Crystal; Symmetry; Case; Functional; Remark; Formation energy per atom [eV per atom]; lab value
monoclinic CGe11; No. 5; -; GGA-PBEsol; -; 0.29; -
monoclinic Cd3Se2Te4Zn3; No. 8; -; PBEsol+D3(BJ); doubtful: it includes the strain energy of another functional's geometry; -0.33; -
tetragonal Al3CoNi3Pt; No. 99; -; DFT-LDA; doubtful: it includes the strain energy of another functional's geometry; -0.54; -
monoclinic CoCuPtTi; No. 11; -; GGA-PBEsol; -; -0.45; -
monoclinic Au4Ga2Y3; No. 12; -; r2SCAN+SOC; doubtful: it includes the strain energy of another functional's geometry; -0.93; -
hexagonal Ag6CaY2; No. 191; -; DFT-LDA; doubtful: it includes the strain energy of another functional's geometry; -0.25; -
rhombohedral Co3Fe6LuY2; No. 166; -; N12; doubtful: it includes the strain energy of another functional's geometry; -0.07; -
tetragonal MoPt5V4; No. 123; -; MACE-MPA-0 (machine-learned potential); -; -0.50; -
CoPTe; P21/c; -; WC; doubtful: it includes the strain energy of another functional's geometry; -0.42; -
hexagonal B4C4LiNa3; No. 187; -; PET-OMAD-S (machine-learned potential); -; -0.09; -
Ta5Mo4; I4/mmm; -; HSE; doubtful: it includes the strain energy of another functional's geometry; -0.18; -
hexagonal BiInN2Ti4; No. 187; -; GGA-PBEsol; -; -1.09; -
monoclinic CoS4V2; No. 12; -; GGA-PBEsol; -; -0.97; -
monoclinic AlCa2GaIr2; No. 15; -; HSE; doubtful: it includes the strain energy of another functional's geometry; -0.65; -
tetragonal AsCa2H; No. 129; -; DFT-LDA; doubtful: it includes the strain energy of another functional's geometry; -1.07; -
tetragonal Co2Ti2Y; No. 139; -; SevenNet-0 (machine-learned potential); doubtful: it relaxed to a cell whose proportions differ from the given one's by over 8%; -0.34; -
tetragonal Bi3La4Te; No. 139; -; HSE; -; -1.47; -
monoclinic ordered AgTe1.5S0.5; No. 9; -; GGA-PBEsol; -; 0.01; -
cubic silver orthomolybdate; No. 227; -; GGA-PBEsol; -; -1.16; formation enthalpy = -839.3 kJ/mol
PbMn2Cl6; P-31m; -; GGA-PBEsol; -; -1.10; -
alpha-HGaO2; Pnma; -; r2SCAN+D3(BJ); doubtful: it includes the strain energy of another functional's geometry; -1.76; formation enthalpy = -705.1 kJ/mol (powder, from solubility measurements and heat-capacity entropy)
tetragonal HfNi5Sc4; No. 123; -; SOGGA; doubtful: it includes the strain energy of another functional's geometry; -0.46; -
InGa2Te2Se; Cm; -; optB88-vdW; doubtful: it includes the strain energy of another functional's geometry; -0.39; -
In3GaAl2P6; Cm; -; PET-OMAD-S (machine-learned potential); -; -0.35; -
monoclinic HgMgTe4Zn2; No. 6; -; PET-OMat-S (machine-learned potential); -; -0.49; -
SrAg2Bi2; P4/nmm; -; DFT-LDA; doubtful: it includes the strain energy of another functional's geometry; -0.32; -
cubic ordered Sn0.5Si2.5N4; No. 216; -; r²SCAN; -; -0.83; -
orthorhombic CaO4SrZn2; No. 31; -; vdW-DF-cx; doubtful: it includes the strain energy of another functional's geometry; -2.39; -
triclinic As3In4K4P; No. 1; -; DFT-LDA; doubtful: it includes the strain energy of another functional's geometry; -0.47; -
monoclinic Mo2Se4Te2Zr; No. 8; isolated sheet, 1 layer thick; HSE06+D3(BJ); doubtful: it includes the strain energy of another functional's geometry; -0.55; -
tetragonal Fe2MnNi2; No. 123; -; MACE-MPA-0 (machine-learned potential); doubtful: it relaxed to a cell whose proportions differ from the given one's by over 8%; -0.01; -
Cu4As; I4/m; -; rev-vdW-DF2; doubtful: it includes the strain energy of another functional's geometry; 0.06; -